First-principles data

Ta2NbV3C3 [P3m1, trigonal]
functional: r²SCAN+D3(BJ)-ATM
cell volume per atom: 12.3 Å³/atom

As2GeO5 [Cmc21, orthorhombic]
functional: DFT-PBEsol
remark: doubtful: two programs disagree under PBEsol
cell volume per atom: 14.1 Å³/atom

MnFe5 [F-43m, cubic], at 5 GPa
functional: OFR2
cell volume per atom: 11.5 Å³/atom

PdPtSi2 [Pmc21, orthorhombic]
functional: hybrid DFT (HSE06)
cell volume per atom: 14.8 Å³/atom

ZnAu [R-3m, rhombohedral], superlattice, 1/1 stacking
functional: PET-OMat-S (machine-learned potential)
cell volume per atom: 16.6 Å³/atom
lab value: ZnAu (Pm-3m): volume 15.58 Å³/atom (diffraction)

In4PAsSb2 [Cm]
functional: r²SCAN+SOC
cell volume per atom: 31.0 Å³/atom

IrPb [Cmcm]
functional: hybrid DFT (HSE06)
cell volume per atom: 20.7 Å³/atom
lab value: IrPb (P63/mmc): volume 19.21 Å³/atom (diffraction)

FrLiHgS2 [I-4m2, tetragonal]
functional: PET-MAD-S 1.6+D3(BJ) (machine-learned potential)
cell volume per atom: 26.8 Å³/atom

Sc3PTe2 [I4/mmm, tetragonal]
functional: TM
cell volume per atom: 22.8 Å³/atom

PbCaS2 [R-3m, rhombohedral]
functional: r²SCAN+rVV10+SOC
cell volume per atom: 24.7 Å³/atom

Y3Mg [Pm-3m, cubic]
functional: DFT-PBEsol
cell volume per atom: 28.8 Å³/atom

ZnBiI [Cmcm, orthorhombic]
functional: DFT (LDA)
cell volume per atom: 34.1 Å³/atom